Simulation summary

chalcopyrite ZnSiN2, +2% biaxial strain parallel to (110) by HISS (remark: without LO-TO splitting) → ω_max(Γ) 907 cm⁻¹
BaPdH2 (R-3m) by PET-OMat-S (machine-learned potential) → elastic tensor component C44 5.69 GPa, polycrystalline Poisson's ratio ν (Hill average) 0.355, isotropic aggregate VP 2.855 km s⁻¹, aggregate shear-wave velocity VS 1.352 km s⁻¹, Debye temperature from elastic wave velocities 165.0 K
NiPtF6 (R-3), +1.5% biaxial strain parallel to (10-10) by r2SCAN → computed energy band gap 2.15 eV
Nb5W (C2/m) by PET-MAD-S 1.6 (machine-learned potential) → formation energy -0.01 eV/atom
Fe5Sn (P-3m1) by SOGGA11 → formation energy -0.03 eV/atom
InGaTe (P3m1) by r2SCAN+SOC → formation energy -0.18 eV/atom
VTi2SiC4 (P3m1) by MS-PBEl → computed energy band gap 0.00 eV
Cu2InBS4 (I-4) by r2SCAN → formation energy -0.54 eV/atom
Sr3SSe2 (Immm) by HISS → computed energy band gap 3.52 eV
ScNbO4 (C2/m) by HSE06 → computed direct band gap 5.314 eV; vs measured: ScNbO4 (P2/c): optical gap = 4.8 eV (from a fit with excitons, not a Tauc plot, at room temperature, by diffuse reflectance, on a powder)
ZnCdAl4O8 (C2/m) by r2SCAN+D3(BJ) → effective mass of electrons 0.33 m_0
RhMn (Pm-3m) by PBEsol → mean density of states in a window of roughly ±0.2 eV centred on EF 0.763 states/eV per atom, mean magnitude of the group velocity on the Fermi surface 4.139 10⁵ m/s, spin polarisation near the Fermi level 76.71 %, highest spin magnetic moment among all atomic sites 3.428 μB; vs measured: RhMn (tetragonal CuAu (L1_0) type, P4/mmm): ordered moment = 2.3 μB (for Mn, 77 K, neutron diffraction)
Rb4SSe (R-3m) by r2SCAN+rVV10 → Voigt–Reuss–Hill shear modulus 6.92 GPa, Young's modulus E in the Hill approximation 18.34 GPa, polycrystalline Poisson's ratio ν (Hill average) 0.326, isotropic aggregate VP 2.930 km s⁻¹, aggregate shear-wave velocity VS 1.489 km s⁻¹
La3Fe6Si2Ge (C2/m) by PBEsol (remark: doubtful: it relaxed to a cell whose proportions differ from the given one's by over 8%) → excess enthalpy over a mechanical mixture of R-3m LaFe2Si and R-3m LaFe2Ge -0.711 meV atom⁻¹, polycrystalline Poisson's ratio ν (Hill average) 0.317, isotropic aggregate VP 5.001 km s⁻¹, aggregate shear-wave velocity VS 2.587 km s⁻¹, Debye temperature from elastic wave velocities 329.3 K
zinc-blende GaAs (F-43m), applied [110]–[001] shear of +2.25% by vdW-DF3-opt1 → computed energy band gap 0.28 eV; vs measured: unstrained GaAs (zincblende, F-43m): band gap = 1.4 eV
Ba2BeN2 (I4/mmm), under uniaxial strain of +1.5% in the [100] direction, other dimensions fixed by PBEsol+D3(BJ) → lowest zone-center optical phonon frequency (negative if imaginary) 59.77 cm⁻¹